MgFeMnV (#215) by r2SCAN+rVV10 (remark: doubtful) -> density of states N(E) averaged over approximately E<sub>F</sub> ± 0.4 eV 0.618 states/eV per atom, electron spin polarization in an energy window around E<sub>F</sub> -17.18 %, max. atomic spin moment m<sub>s</sub> 3.575 μ_B, E − E(F-43m ordering) -30.97 meV atom⁻¹
Mo<sub>3</sub>NbSSe<sub>7</sub> (#6) by r2SCAN+D3(BJ) -> density of states N(E) averaged over approximately E<sub>F</sub> ± 0.4 eV 0.292 states/eV per atom
TaPd<sub>3</sub>TeSe<sub>7</sub> (#6), [001] axis strained uniaxially by +2.4% by DFT-LDA -> density of states N(E) averaged over approximately E<sub>F</sub> ± 0.4 eV 0.403 states/eV per atom
Zr<sub>3</sub>S<sub>2</sub>Se<sub>2</sub>Te<sub>2</sub> (#156), ordered, space group P3m1, 17% unlike pairs by r2SCAN+D3(BJ) -> density of states N(E) averaged over approximately E<sub>F</sub> ± 0.4 eV 0.251 states/eV per atom, energy measured from that of the P3m1 ordering with an unlike-pair fraction of 33% 3.955 meV atom⁻¹
La6TiNbBi10 (P-31m), +0.5% biaxial strain in the (0001) plane by DFT (PBEsol) -> density of states N(E) averaged over approximately E<sub>F</sub> ± 0.4 eV 0.580 states/eV per atom, mean in-plane stress σ<sub>∥</sub> (positive = tensile) 0.469 GPa
Sn<sub>3</sub>ZrS<sub>5</sub>Te<sub>3</sub> (#156), pressurized to 1 GPa by rev-vdW-DF2 -> density of states N(E) averaged over approximately E<sub>F</sub> ± 0.4 eV 0.331 states/eV per atom
GaIn<sub>5</sub>As<sub>2</sub>Sb<sub>4</sub> (#6), [010] axis strained uniaxially by +1% by OFR2 -> density of states N(E) averaged over approximately E<sub>F</sub> ± 0.4 eV 0.492 states/eV per atom
MoZrTi<sub>2</sub>S<sub>8</sub> (#10) by mBEEF -> density of states N(E) averaged over approximately E<sub>F</sub> ± 0.4 eV 0.243 states/eV per atom, electron spin polarization in an energy window around E<sub>F</sub> 52.36 %, max. atomic spin moment m<sub>s</sub> 1.569 μ_B
Pd<sub>9</sub>Mn<sub>7</sub> (#139) by r2SCAN meta-GGA -> density of states N(E) averaged over approximately E<sub>F</sub> ± 0.4 eV 0.266 states/eV per atom, electron spin polarization in an energy window around E<sub>F</sub> 12.02 %, max. atomic spin moment m<sub>s</sub> 4.285 μ_B
Au<sub>4</sub>Cr (#87), 120° spiral spin structure by r2SCAN meta-GGA -> density of states N(E) averaged over approximately E<sub>F</sub> ± 0.4 eV 0.378 states/eV per atom, max. atomic spin moment m<sub>s</sub> 3.802 μ_B, energy relative to the ferromagnetically initialized state -30.91 meV per Cr atom; vs expt.: Au4Cr (Au4X structure, I4/m): ordered moment = 3.2 μB (for Cr, literature magnetic measurement)
MnFe4Pt3Pd4 (Pmmm) by DFT (PBEsol) (remark: not the ground state) -> density of states N(E) averaged over approximately E<sub>F</sub> ± 0.4 eV 0.921 states/eV per atom, electron spin polarization in an energy window around E<sub>F</sub> -39.49 %, max. atomic spin moment m<sub>s</sub> 3.604 μ_B
TiHf2VO8 (C222), +1% biaxial strain in the (100) plane by DFT (PBEsol) -> density of states N(E) averaged over approximately E<sub>F</sub> ± 0.4 eV 0.287 states/eV per atom, electron spin polarization in an energy window around E<sub>F</sub> 90.73 %, max. atomic spin moment m<sub>s</sub> 0.812 μ_B, strain energy 1.481 meV atom⁻¹, mean in-plane stress σ<sub>∥</sub> (positive = tensile) 1.946 GPa
TiHfAsSb (#156), ordered, space group P3m1, 25% unlike pairs by HSE12 -> density of states N(E) averaged over approximately E<sub>F</sub> ± 0.4 eV 0.394 states/eV per atom
Bi<sub>2</sub>Au<sub>8</sub>Sb (#12) by r2SCAN meta-GGA -> density of states N(E) averaged over approximately E<sub>F</sub> ± 0.4 eV 0.367 states/eV per atom
NbTi<sub>3</sub>Si<sub>2</sub> (#67) by OFR2 -> density of states N(E) averaged over approximately E<sub>F</sub> ± 0.4 eV 0.622 states/eV per atom
Re<sub>2</sub>W<sub>2</sub>S<sub>3</sub>Te<sub>5</sub> (#156) by optB88-vdW -> density of states N(E) averaged over approximately E<sub>F</sub> ± 0.4 eV 0.448 states/eV per atom, electron spin polarization in an energy window around E<sub>F</sub> 4.47 %, max. atomic spin moment m<sub>s</sub> 0.227 μ_B